Computed values

## Ru₃Si₂ (P3̄m1)
PET-OMAD-S (machine-learned potential) results
average volume per atom: 13.7 Å³/atom

## Mg4P6As12S (I-43m)
HSE06 results
average volume per atom: 25.9 Å³/atom

## Ag₃PS₄ (silver tetrathiophosphate) (I4̄2m)
MS0 results
average volume per atom: 21.8 Å³/atom
experimental value: Ag3PS4 (Pmn21): volume 21.32 Å³/atom (diffraction)

## YMg₅ (P4/mmm)
HSE06 results
average volume per atom: 24.4 Å³/atom

## Sn₂Ge₇CSi₂ (P1)
r2SCAN results
average volume per atom: 21.9 Å³/atom

## GaAlP2 (R-3m), +3% biaxial strain in the (0001) plane
PBEsol results
average volume per atom: 21.6 Å³/atom

## AlGaPdRu (F4̄3m)
HSE06 results
average volume per atom: 13.6 Å³/atom

## In5N2P2As (R3m)
r2SCAN+SOC results
average volume per atom: 21.9 Å³/atom

## BiAl₄AsSb₂ (R3m)
r2SCAN results
average volume per atom: 28.4 Å³/atom

## Ni₂Co (Fmmm)
PET-OMat-S (machine-learned potential) results
average volume per atom: 10.8 Å³/atom

## AlRhF6 (R-3)
PBEsol results
average volume per atom: 11.2 Å³/atom

## Ni₄YGe (Cmmm)
HSEsol results
average volume per atom: 13.3 Å³/atom

## AuPb (P21/m)
PET-OMat-S (machine-learned potential) results
average volume per atom: 25.1 Å³/atom

## PdNi₃V₂ (Pmm2)
r2SCAN results
average volume per atom: 11.9 Å³/atom

## Al2Ir (Pmmm)
HSE06 results
average volume per atom: 14.1 Å³/atom

## SnB2O3F2 (P31m)
SCAN+rVV10 results
average volume per atom: 10.1 Å³/atom

## Ga₃AgSc₂ (Pmm2), at p = 12 GPa
HSE06 results
average volume per atom: 16.3 Å³/atom

## ZnPb₃STe₃ (R3m)
PBEsol results
average volume per atom: 28.5 Å³/atom

## CuTi₃ (Fm3̄m)
r2SCAN results
remark: doubtful: the cells may be in different spin or electronic states, so their differences needn't come from the stated change
average volume per atom: 16.1 Å³/atom
experimental value: CuTi3 (P4/mmm): volume 15.53 Å³/atom (diffraction)

## Al₂PtIr (Cmme)
PET-OMAD-S (machine-learned potential) results
average volume per atom: 14.1 Å³/atom

## Zr₃S₂Se₄ (P3̄m1), ε_biax = -1% in the (0001) plane
SCAN+rVV10 results
average volume per atom: 24.4 Å³/atom

## Ca6SiGeO2 (Imm2)
LDA results
average volume per atom: 19.6 Å³/atom

## Li2GeSe3 (Imm2)
PBEsol+D3 results
average volume per atom: 22.9 Å³/atom

## ZnMgSi₂Sb₃P (P1)
PBEsol results
average volume per atom: 25.9 Å³/atom